Calculated properties

| crystal | symmetry | case | theory | remark | result | experiment |
|---|---|---|---|---|---|---|
| HfSiO4 | Cmmm | +1.5% uniaxial strain along [001], other dimensions held | PBE | without LO-TO splitting | highest-frequency Γ mode without LO–TO splitting 817 1/cm | unstrained HfSiO4 (I41/amd): highest zone-centre phonon = 1018 cm⁻¹ (Raman spectroscopy) |
| orthorhombic Hg4S2SeTe | Pmmm | - | PBE | - | ΔH_f 0.04 eV per atom | - |
| trigonal SnGe6Si | P3m1 | - | LDA | - | ΔH_f 0.05 eV per atom | - |
| rhombohedral MgZnSeTe | R3m | - | PET-OMat-S (machine-learned potential) | without LO-TO splitting | highest-frequency Γ mode without LO–TO splitting 257 1/cm | - |
| cubic Al2PSb | F-43m | - | HSE06@PBE | - | theoretical energy band gap 0.94 eV | - |
| gamma-Cu3Sn | Fm-3m | under an applied pressure of 3 GPa | PBE | - | calculated density 8.970 g/cm3; mean nearest-neighbor separation 2.650 Å; shortest Sn–X distance (X any atom) 2.650 Å | Cu3Sn (orthorhombic Cu3Ti type, Pmmn) at ambient pressure: density = 8.9 g/cm³ |
| Sc3InN4 | P-43m | -1% biaxial strain in the (111) plane | PET-OMat-S+D3(BJ) (machine-learned potential) | - | V/N 14.5 Å3/atom | - |
| SrSi2 | P4132 | - | r2SCAN | - | lowest zone-center optical phonon frequency (negative if imaginary) 66.56 1/cm | - |
| orthorhombic PbMg2SeTe2 | Imm2 | +2% [010] uniaxial strain | PBEsol | doubtful | conduction-band effective mass 0.32 m0 | - |
| trigonal Sn2CGe | P3m1 | +1% [0001] uniaxial strain | PBE | - | average lateral strain -0.225 % | - |
| Ge3Si3N8 | Pm | - | SCAN | - | conduction-band effective mass 0.36 m0 | - |
| chalcopyrite copper gallium diselenide | I-42d | - | LDA | - | lowest zone-center optical phonon frequency (negative if imaginary) 67.98 1/cm | - |